C3H11N11O3 (P-1): calculated and measured properties

### Volume
| source | value | notes |
|---|---|---|
| r²SCAN+rVV10 | 8.94 Å³/atom | calculated |
| expt. | 9.64 Å³/atom | 296 K, diffraction |